Relaxed structures from a DFT study of cubic ZnS (F-43m) with I on 6.25% of the S sites (1.6×10²¹ cm⁻³); periodic array of neutral dopants, at the undoped r2SCAN lattice

They can include metastable forms, forms that only their symmetry keeps from distorting, and reference structures, such as a clean host or a free molecule. Many lattices were held, and may come from another functional.

A doped cell (Zn16S15I), relaxed in r2SCAN on the undoped crystal's lattice:
{"group": "I-43m", "cell": {"a": 10.78}, "sites": [["I", "2a", 0, 0, 0], ["S", "6b", 0, 0, 0.5], ["S", "24g", 0.0028, 0.2532, 0.2532], ["Zn", "8c", 0.1492, 0.1492, 0.8508], ["Zn", "24g", 0.1242, 0.1242, 0.3755]]}
